Simulation summary

NaCl-type MgTe by PBEsol -> VRH Poisson's ratio 0.230, polycrystalline longitudinal elastic wave velocity v_l 4.394 km s⁻¹, S-wave velocity of the polycrystalline material 2.602 km s⁻¹, Debye temperature Θ_D from the average sound velocity 290.5 K
rock-salt PbSe (Fm-3m) by PBEsol -> VRH Poisson's ratio 0.263, polycrystalline longitudinal elastic wave velocity v_l 3.357 km s⁻¹, S-wave velocity of the polycrystalline material 1.905 km s⁻¹, Debye temperature Θ_D from the average sound velocity 206.8 K [experimental value: Poisson's ratio = 0.27 (polycrystal, PECS sintered), longitudinal speed of sound = 3220 m/s (NaCl type), transverse speed of sound = 1750 m/s (300 K, ultrasonic pulse-echo), Debye temperature = 156 K (0 K)]
fluorite CdF2, in the HgF2 lattice by r2SCAN+rVV10 -> VRH Poisson's ratio 0.346, polycrystalline longitudinal elastic wave velocity v_l 4.322 km s⁻¹, S-wave velocity of the polycrystalline material 2.099 km s⁻¹, Debye temperature Θ_D from the average sound velocity 290.2 K [experimental value: unstrained CdF2 (fluorite, Fm-3m): Poisson's ratio = 0.358 (295 K, Hill average of single-crystal constants, ultrasonic pulse), longitudinal speed of sound = 4.838 km/s (295 K, Hill average of single-crystal constants, ultrasonic pulse), transverse speed of sound = 2.274 km/s (295 K, Hill average of single-crystal constants, ultrasonic pulse), Debye temperature = 322.7 K (295 K, from elastic constants, Hill average of single-crystal constants, ultrasonic pulse)]
zinc-blende CdSe, +1% biaxial strain parallel to (001) by PBEsol -> VRH Poisson's ratio 0.359, polycrystalline longitudinal elastic wave velocity v_l 3.539 km s⁻¹, S-wave velocity of the polycrystalline material 1.661 km s⁻¹, Debye temperature Θ_D from the average sound velocity 182.8 K [experimental value: unstrained CdSe (P63mc): Poisson's ratio = 0.37, longitudinal speed of sound = 3.86 km/s (single crystal, 300 K, piezoelectrically active mode), Debye temperature = 181 K; unstrained CdSe (hexagonal, class 6mm, P63mc): transverse speed of sound = 1540 m/s (piezoelectrically stiffened shear mode v4D)]
antifluorite K2Te by PBEsol -> VRH Poisson's ratio 0.296, polycrystalline longitudinal elastic wave velocity v_l 3.042 km s⁻¹, S-wave velocity of the polycrystalline material 1.638 km s⁻¹, Debye temperature Θ_D from the average sound velocity 154.6 K
rock-salt NaCl (Fm-3m) by PBE -> VRH Poisson's ratio 0.249, polycrystalline longitudinal elastic wave velocity v_l 4.513 km s⁻¹, S-wave velocity of the polycrystalline material 2.608 km s⁻¹, Debye temperature Θ_D from the average sound velocity 302.7 K [experimental value: Poisson's ratio = 0.254 (rock salt, 300 K, Hill average of measured single-crystal constants, ultrasonic pulse), longitudinal speed of sound = 4.57 km/s (halite, polycrystal, pore-free evaporite rock, mean value), transverse speed of sound = 2.7 km/s (298 K), Debye temperature = 281 K (representative value)]
cubic antiperovskite K3OI by PBEsol -> VRH Poisson's ratio 0.224, polycrystalline longitudinal elastic wave velocity v_l 3.683 km s⁻¹, S-wave velocity of the polycrystalline material 2.196 km s⁻¹, Debye temperature Θ_D from the average sound velocity 234.9 K
c-BN by PBEsol -> VRH Poisson's ratio 0.123, empirically estimated Vickers hardness 58.63 GPa, polycrystalline longitudinal elastic wave velocity v_l 16.04 km s⁻¹, S-wave velocity of the polycrystalline material 10.52 km s⁻¹, Debye temperature Θ_D from the average sound velocity 1901 K [experimental value: Poisson's ratio = 0.12 (single crystal, dense-aggregate value from single-crystal elastic constants), Knoop hardness = 4700 kgf/mm², or 46.09 GPa (cubic), longitudinal speed of sound = 16420 m/s (zinc blende, average calculated from measured elastic moduli), transverse speed of sound = 11200 m/s (zinc blende, orientational average, inelastic X-ray scattering), Debye temperature = 1730 K (cubic, zinc blende)]
altaite (PbTe) by LDA -> VRH Poisson's ratio 0.248, polycrystalline longitudinal elastic wave velocity v_l 3.215 km s⁻¹, S-wave velocity of the polycrystalline material 1.861 km s⁻¹, Debye temperature Θ_D from the average sound velocity 192.9 K [experimental value: Poisson's ratio = 0.256 (isotropic average of measured elastic constants), longitudinal speed of sound = 2910 m/s (rock-salt, ultrasonic), transverse speed of sound = 1600 m/s (NaCl type), Debye temperature = 136 K (from elastic constants, ultrasonic wave velocity)]
AlAs by PBEsol -> VRH Poisson's ratio 0.270, polycrystalline longitudinal elastic wave velocity v_l 5.817 km s⁻¹, S-wave velocity of the polycrystalline material 3.267 km s⁻¹, Debye temperature Θ_D from the average sound velocity 381.1 K [experimental value: Poisson's ratio = 0.27, longitudinal speed of sound = 5.7 km/s (approximate, derived from GaAs/AlAs superlattice line frequencies with elastic model, along growth axis, Raman folded acoustic phonons), Debye temperature = 417 K (sphalerite)]
zinc-blende MgS by PET-OMAD-S (machine-learned potential) -> VRH Poisson's ratio 0.357, polycrystalline longitudinal elastic wave velocity v_l 6.183 km s⁻¹, S-wave velocity of the polycrystalline material 2.918 km s⁻¹, Debye temperature Θ_D from the average sound velocity 346.1 K
YP (Fm-3m) by PET-OMAD-S (machine-learned potential) -> VRH Poisson's ratio 0.245, polycrystalline longitudinal elastic wave velocity v_l 6.125 km s⁻¹, S-wave velocity of the polycrystalline material 3.561 km s⁻¹, Debye temperature Θ_D from the average sound velocity 419.9 K